Within r2SCAN+rVV10, Ag_i in tetragonal Cd9Te7Se2 [P-4m2] is found to have a ΔV_rel(Ag_i) of 21.1 Å^3 and a difference in total cell magnetic moment (with minus without one interstitial Ag atom) of 0.00 μ_B.
Within DFT (r2SCAN), tetragonal NiSi (nickel silicide) [P4/nmm] is found to have a computed band gap Eg of 0.00 eV. Experiment gives NiSi (Pnma) a band gap of 0 eV (a metal, no gap).
Within DFT (r2SCAN), the (211) surface of orthorhombic Na3AlO2(O2) [Imma] (remark: perhaps lowered by a distortion) is found to have a surface energy of 0.41 J/m².
Within r2SCAN+U, monoclinic KBa5BiZn3Ge5O21 [P2_1] is found to have a V/N of 16.6 Å3/atom.
The (0001) surface of rhombohedral intermetallic HgAl4 [R-3m] was studied in DFT (r2SCAN), where its surface energy equals 0.20 J/m².
Within r2SCANh, Lu12AuTa3O28 [P2] is found to have a computed band gap Eg of 2.47 eV.
monoclinic Ca4Pd4GeSb [C2/m] was studied in DFT (r2SCAN), where its net spin moment equals 0.00 Bohr magnetons per atom.
Within DFT (r2SCAN), orthorhombic Ni3Se4S2 [Pnnm] is found to have a density ρ of 5.80 g/cc, a decomposition energy ΔEd (compound minus competing phases) of 30 meV/atom and a cohesive energy Ec of 3.66 eV atom⁻¹.
Within r2SCAN+rVV10, tetragonal ordered Ga0.5Al0.5Sb [P-4m2] is found to have a density ρ of 4.90 g/cc, a decomposition energy ΔEd (compound minus competing phases) of 2 meV/atom and a cohesive energy Ec of 3.31 eV atom⁻¹.
Within DFT (r2SCAN), cubic Hg4B6O13 [I-43m] is found to have a heat of formation of -1.77 eV atom⁻¹.
monoclinic Cu2ZnSnTe2Se2 [C2] was studied in hybrid DFT (HSE06), where its computed direct gap Eg^dir equals 0.60 eV.
Ti35N36 [P3m1] was studied in DFT-PBEsol, where its B0 equals 298 GPa.
Within r2SCAN+rVV10, a neutral Cd vacancy in Hg2Cd3TeS4 [I-4m2] (Cd-rich) is found to have an energy of formation of 2.76 eV.
Zn2PtO4 [P2/c] was studied in DFT (r2SCAN), where its density ρ equals 8.30 g/cc, its decomposition energy ΔEd (compound minus competing phases) equals 7 meV/atom and its cohesive energy Ec equals 4.08 eV atom⁻¹.
rhombohedral GaTe (gallium telluride) [R3m] was studied in r2SCAN+rVV10, where its heat of formation equals -0.41 eV atom⁻¹. Experiment gives GaTe (C2/m) a formation enthalpy of -78 kJ/mol (298 K, calorimetry).
orthorhombic Mo4InB4 (molybdenum indium boride) [Immm] was studied in DFT (r2SCAN), where its V/N equals 11.9 Å3/atom.